Computed values

HSE06+D3(BJ) run on LaI3 (Cmcm), sheet, 2 layers finished: calculated Eg^dir = 2.866 eV
sX-LDA run on orthorhombic BeZn2SSe2 (Imm2), (100) facet, 7.6 Å slab finished: calculated Eg^dir = 3.172 eV
r2SCAN+D3(BJ) run on rhombohedral Nb2Mo2O11 (R-3m), 2D form, thickness of 2 layers finished: calculated Eg^dir = 2.699 eV
LDA run on InGa4P5 (R3m) finished: calculated Eg^dir = 1.012 eV
HSE06 run on monoclinic TlAuI6 (C2/m) finished: calculated Eg^dir = 2.195 eV
HSE06 run on monoclinic BeAs2 (P21/c) finished: calculated Eg^dir = 1.500 eV
r²SCAN run on orthorhombic K2AuAgO4 (Amm2), (010) facet, 8.6 Å slab finished: calculated Eg^dir = 1.082 eV
LDA run on monoclinic Ga6Te5Se (Cm) finished: calculated Eg^dir = 0.737 eV
HSE06 run on Cd3HgTe4 (P3m1), (11-20) surface, 11.5 Å film finished: calculated Eg^dir = 1.853 eV; vs experiment: Cd0.75Hg0.25Te (alloy, F-43m): optical gap = 1.03 eV (film, electrodeposited, annealed at 300 C, optical absorption)
LDA run on monoclinic Ta2W2S7Se (Cm), 2D form, thickness of 2 layers (remark: doubtful: the gap is so narrow that the bands may be crossed or inverted) finished: calculated Eg^dir = 0.157 eV
HSE12 run on trigonal SbSeCl (P3m1) finished: calculated Eg^dir = 1.654 eV
r2SCAN+rVV10 run on CaTlTeI (R3m) finished: calculated Eg^dir = 2.802 eV
r²SCAN run on InGaSe3 (Cc), (010) surface, 17.9 Å film finished: calculated Eg^dir = 1.477 eV
HSE12s+SOC run on rhombohedral Zn4S3Te (R3m), (11-20) facet, 9.8 Å slab finished: calculated Eg^dir = 2.438 eV
HSE06 run on tetragonal YAuO (P4/nmm), (100) facet, 7.6 Å slab finished: calculated Eg^dir = 0.880 eV
HSE06 run on orthorhombic TcP3 (Pnma) finished: calculated Eg^dir = 0.957 eV
HSE06 run on orthorhombic KMnO4 (potassium manganate(VII)) (Pnma) finished: calculated Eg^dir = 3.573 eV
HSE06 run on BeCu2I4 (I-42m), (101) surface, 21.0 Å film finished: calculated Eg^dir = 3.816 eV
sX-LDA run on orthorhombic PtS2 (platinum(IV) sulfide) (Pbca), 2D form, thickness of 4 layers finished: calculated Eg^dir = 2.267 eV
BEEF-vdW run on orthorhombic SrPtO3 (Cmcm), (110) facet, 12.2 Å slab finished: calculated Eg^dir = 0.303 eV
PBEsol+D3 run on orthorhombic InGa4PAs4 (Imm2), (010) facet, 8.1 Å slab finished: calculated Eg^dir = 1.156 eV
HSE06 run on Cs2NiH4 (I4/mmm) finished: calculated Eg^dir = 2.908 eV
HSE06 run on orthorhombic KNa4I5 (Immm), (100) facet, 6.9 Å slab finished: calculated Eg^dir = 3.840 eV
HISS run on tetragonal KNaMoO2F4 (P4/nmm), (100) facet, 9.0 Å slab finished: calculated Eg^dir = 4.128 eV
HSE06@PBE run on LiC2HO2 (P-1), (010) surface, 4.7 Å film finished: calculated Eg^dir = 4.289 eV
N12-SX run on Tl2ZrBr6, (001)-oriented film, thickness ≈ 12 Å, indices referred to the ordered cell, I substituted for the outermost Br finished: calculated Eg^dir = 3.413 eV
HSE06+D3 run on monoclinic As2O3 (arsenic(III) oxide) (C2), 2D form, thickness of 4 layers finished: calculated Eg^dir = 5.258 eV; vs experiment: bulk As2O3 (monoclinic, P21/c): band gap = 4.0 eV
HSE06 run on wurtzite-derived beryllium silicon nitride, (010) facet, 11.5 Å slab finished: calculated Eg^dir = 4.985 eV
HSE06 run on Ge3O4, (010) film, about 12 Å thick finished: calculated Eg^dir = 2.553 eV
HSE06 run on beta-NaFeO2-type magnesium tin nitride, (100) facet, 14.8 Å slab finished: calculated Eg^dir = 1.335 eV; vs experiment: bulk MgSnN2 (alloy, Fm-3m): band gap = 2.3 eV
HSEsol run on HgZnSe2, (100)-oriented film, ~11 Å slab cut parallel to {10-10} of the hexagonal parent structure, with S occupying the outermost Se sites finished: calculated Eg^dir = 1.767 eV
HSE12 run on Ra2MgF6 (I4/mmm), (100) surface, 6.1 Å film finished: calculated Eg^dir = 7.979 eV